Formula  Space group  System  Method  Remark  Result  measured
(001) Ba1 Si1 Tc1 surface  P4/nmm, #129  -  PBE  -  E_surf 0.2 J m-2  -
B2 Cd3 O6  Pnnm, #58  -  r2SCAN  -  ΔHf -1.9 eV per atom  -
AgBiCr2O8  I-4  (112) surface  band alignment in G0W0 (on r2SCAN's bands)  -  IP (G0W0, most stable surface) 7.65 eV; depth of the G0W0 quasiparticle conduction band edge below the vacuum level 5.23 eV  -
ZnTe (P doping 10^20.28/cm³, Be doping 10^20.5/cm³, growth temp. 1000°C, anion share 0.4)  -  -  HSE (33% exact exchange) defect and phase energies in mass action  -  supersaturation of the dopant 0.437 eV  -
Ru: the Ru(0001) surface with 4 N added, structure 92b46c  -  -  Ours   (PBEsol)  -  energy relative to the initial configuration -0.76 eV  -
Be3 Na2 S4  P-4m2, #115  -  r2SCAN  -  ΔHf -1.1 eV per atom  -
Ga1 Rb1 Te2  I4/mcm, #140  -  r2SCAN  -  ρ_calc 4.89 g/cm^3; decomposition energy (negative if stable) 18 meV atom⁻¹; cohesive energy 2.88 eV per atom  -
GaN:Sb  -  -  HSE06 momentum matrix elements and transition energies  -  radiative electron trapping coefficient 2.06 10⁻¹³ cm³/s  -
Al1 Si2 Ti5 Y2  I4/mmm, #139  -  r2SCAN  -  net magnetization 0.1 μ_B/atom  -
Al1 As1 O6 Zn2  R3, #146  -  r2SCAN  -  net magnetization 0.0 μ_B/atom  -
Ni1 Pt2 Zn1  P4/mmm, #123  -  PBE  -  ΔHf -0.3 eV per atom  -
NaCl-type CeC  -  -  r2SCAN+rVV10  -  ρ_calc 7.28 g/cm^3; decomposition energy (negative if stable) 119 meV atom⁻¹; cohesive energy 6.23 eV per atom; N(EF) 0.58 per eV per atom  CeC (phase not stated): density 7.483 g/cm³ (X-ray)
YAu2  I4/mmm  -  r2SCAN+rVV10  -  cell volume per atom 21 Å3/atom  -
O5 Ta1 V1  P4/nmm, #129  -  r2SCAN  -  ρ_calc 5.62 g/cm^3; cohesive energy 6.64 eV per atom  -
Pd1 Sc2 Si1  Pmmn, #59  -  r2SCAN  -  ΔHf -0.9 eV per atom  -
Er1 Ir2 Si2  I4/mmm, #139  -  r2SCAN  -  cell volume per atom 16 Å3/atom  -
tetragonal ZrO2  -  -  r2SCAN  -  cell volume per atom 11 Å3/atom  volume 11.16 Å³/atom (diffraction)
Br1 Ca2 H3  P-3m1, #164  -  r2SCAN  -  ΔHf -1.1 eV per atom  -
ZnTe grown at 800 °C with anion share 0.65, incorporating 20% CdTe and 10^17 sodium atoms per cm³  -  -  VASP (PBEsol with hybrid band edges)  -  log₁₀ of the valence-band hole concentration in cm⁻³ 16.79; acceptor level above the valence band maximum 0.0457 eV; log10(compensating charge concentration [cm^-3]) 16.67; supersaturation of the dopant -0.323 eV  -
crystal of GaAs grown under hydrogen at 10^0 bar, anion share 0.5 and a temperature of 600 °C, with beryllium doping of 10^18.5 per cm³  -  -  Ours   (r2SCAN)  an upper limit  log10(compensating charge concentration [cm^-3]) 12  -
Au1 In1 Sr1  Pnma, #62  -  r2SCAN+rVV10  -  ΔHf -0.7 eV per atom  -
Ga1 Pt1  P63/mmc, #194  -  r2SCAN  -  cell volume per atom 17 Å3/atom  -
(103) Ba2 Ir1 P4 Rh3 surface  P-4m2, #115  -  r2SCAN  -  E_surf 0.8 J m-2  -
Hg2 O1 Ti2  P-3m1, #164  -  r2SCAN  -  ρ_calc 10.78 g/cm^3; cohesive energy 3.72 eV per atom; N(EF) 0.286 per eV per atom  -
Ni2 Y1 Zr1  Pmn21, #31  -  r2SCAN  -  theoretical Eg 0.0 eV  -
Si doped with 4×10¹⁴ cm⁻³ B under +0.45% strain  -  -  VASP (r2SCAN)  the next with an even envelope  energy gap to the next level 25.8 meV  -
W Σ5(310) GB with B  -  -  Ours   (PBE)  -  grain-boundary energy γGB 0.092 J m-2; weakest-bound solute segregation energy -4.19 eV; eGB 0.409 Å  -
2:1 CN:P mixed monolayer on the carbon face of cubic (3C) SiC(111) strained by −3%  -  -  PBEsol  counted from the hydrogen-terminated face  induced surface stress -4.83 N/m  -
10^15 cm⁻³ Ag-doped ZnO from growth at 1100 °C and anion share 1  -  -  VASP (PBEsol with hybrid band edges)  -  acceptor level above the valence band maximum 1.80 eV  -
10^17.4 cm⁻³ Nb-doped WS2 from growth at 650 °C and anion share 0.75  -  -  VASP (PBEsol)  -  log₁₀ of the valence-band hole concentration in cm⁻³ 17.10; acceptor level above the valence band maximum 0.110 eV; supersaturation of the dopant -1.18 eV  -
HF with O=C(O)C(Cl)(Cl)Cl, 250 °C, 6000 Pa  -  -  B3LYP-D3(BJ) saddle energies with OrbMol vibrations in Eyring rates  the pressure is the additive's, beside 1,000 Pa of HF  fractional contribution of the additive to the nitride etch rate 0.92; log10 of the nitride etching rate in nm min⁻¹ -1.82; log₁₀(selectivity for nitride) 3.87  -
Na2 P2 U1  P-3m1, #164  -  r2SCAN  the magnetic order is undecided  maximum magnetic moment on an individual atom 2.06 μ_B; saturation magnetization 0.20 T; unsigned degree of spin polarisation at EF 100 %; energetic preference for ferromagnetism over the lowest-lying alternative ordering 0.0 meV per magnetic atom  -